GaAl₂P₃ (space group P3m1), -1.5% biaxial strain in the (11-20) plane / PET-OMAD-S (machine-learned potential) / V/N: 20 Å³ per atom
löllingite-type RuAs₂ / PET-MAD-S 1.6 (machine-learned potential) / V/N: 17 Å³ per atom [measured: volume 16.61 Å³/atom (diffraction)]
ordered In₀.₃₇₅Ga₀.₆₂₅N (space group P3m1) / PBEsol / V/N: 13 Å³ per atom
InGaScAlO₆ (space group Cm), +1.2% biaxial strain in the (001) plane / BLYP / V/N: 13 Å³ per atom
body-centered cubic Ag / MACE-MPA-0 (machine-learned potential) / V/N: 18 Å³ per atom [measured: Ag (Fm-3m): volume 17.06 Å³/atom (diffraction)]
Si2GeC (space group P-4m2) / LDA / V/N: 15 Å³ per atom
Gd₄Ni₁₃C₄ (space group Cmmm) / PBE+U / V/N: 13 Å³ per atom
Al₂BN₃ (space group P6₃mc) / PET-OMat-S (machine-learned potential) / V/N: 9 Å³ per atom